Simulation summary

InGaS2, sheet by PBEsol (remark: doubtful) => ionisation energy 6.6 eV
Zr3Ge3N8 in C2, Al substituting for Ge (site 2 of 2), 1 in 6 by vdW-DF2 => net magnetic moment of the simulation cell (spin only) 1 Bohr magnetons, highest spin moment of any atom 0.165 Bohr magnetons
Na2TaNbO6 in No. 148, (11-20) surface, 5.5 Å thick layer by WC (remark: doubtful: it includes the strain energy of another functional's geometry) => surface energy σ 0.9 J/m²
ordered NaCl0.6Br0.4 in No. 12 by PBEsol => me* 0.35 m_e
Ti2CO2 in No. 119, two-dimensional crystal, number of layers: 1 by LDA => conduction band minimum below the vacuum level 6.1 eV
SnSi4C3Ge2 in R3m by r2SCAN+SOC (remark: doubtful: it includes the strain energy of another functional's geometry) => ΔHf 0.4 eV per atom
AuIn2, (111)-oriented film, ca. 11 Å thick by PBEsol => a-axis lattice constant 4.622 Å, mean nearest-neighbour distance 2.825 Å, thickness between the outermost atoms 9.389 Å
wurtzite CdSe in P63mc by WC => cell volume per atom 28 A^3/atom [lab value: volume 28.05 Å³/atom (diffraction)]
CuAg4Al in No. 6 by PET-MAD-S 1.6 (machine-learned potential) => polycrystalline shear modulus in the Voigt-Reuss-Hill approximation 24.07 GPa, modulus of elasticity (Hill average) 66.54 GPa, Γ-point frequency of the computational cell's topmost phonon branch 241.3 cm⁻¹
Mn2BiSbSe4I2 in Cm by PBE => reciprocal of the direction-averaged inverse hole effective mass 0.987 m_e, highest spin moment of any atom 4.165 Bohr magnetons
TiBrCl in No. 129, (100) surface, 9.2 Å thick layer by PBEsol => ionisation energy 3.6 eV
MgCd2Zn2Te5 in No. 44, (010) surface, 4.5 Å thick layer by PBEsol => mean nearest-neighbour distance 2.644 Å, slab thickness between the outermost nuclei 3.391 Å, shortest interatomic distance 2.552 Å
CdCl2 in No. 166, two-dimensional crystal, number of layers: 1 by r2SCAN+D3(BJ) => me* 0.47 m_e
Zn4SSeTe2 in No. 111, neutral Se vacancy, 32-atom supercell by r²SCAN => mean radial shift ⟨Δr⟩ of the defect's first neighbours (negative if inward) 0.004 Å, maximum atomic displacement in the host lattice 0.738 Å
Al2GaP2As in No. 156 by PBE => a-axis lattice constant 3.947 Å, c-axis lattice parameter 9.668 Å, D_calc 3.317 g/cm^3, mean nearest-neighbour distance 2.401 Å, shortest interatomic distance 2.388 Å
ordered Ge0.3Si0.7 in No. 8, neutral Si vacancy (site 2 of 7), 30-atom supercell by LDA => mean radial shift ⟨Δr⟩ of the defect's first neighbours (negative if inward) -0.324 Å, maximum atomic displacement in the host lattice 0.344 Å
ZnGa2Se4 in No. 82, substitutional In impurity at the Zn site, +3% (001) epitaxial strain, dopant fraction 1/5 by HSE06 (remark: doubtful) => net magnetic moment of the simulation cell (spin only) 1 Bohr magnetons
Ge2Sc2SeTe4 in No. 8, (010) surface, 11.5 Å thick layer by HSE06 => conduction band minimum below the vacuum level 3.5 eV
MgGeN2 in No. 156, (11-20) surface, 6.5 Å thick layer by HSE06@PBE => ionisation energy 6.0 eV
CdPbO2 in No. 11, (010) surface, 6.0 Å thick layer by HSE06@PBE => conduction band minimum below the vacuum level 2.8 eV
In2SiGeO7 in No. 8 by PBEsol+D3(BJ) => me* 0.31 m_e
GaBNP in No. 31, substitutional Mn impurity at the B site, site fraction 1/8 by PBEsol (remark: doubtful: two programs disagree under PBEsol) => highest spin moment of any atom 1.641 Bohr magnetons
Bi2Sb4Te9 in No. 1, substitutional As impurity at the Te site (site 3 of 9), site fraction 1/18 by PET-OMAD-S+D3(BJ) (machine-learned potential) => substitution energy E_sub 0.6 eV
ThAg2 in P6/mmm, (11-20) surface, 12.0 Å film by r2SCAN+SOC (remark: doubtful: it includes the strain energy of another functional's geometry) => surface energy σ 1.4 J/m²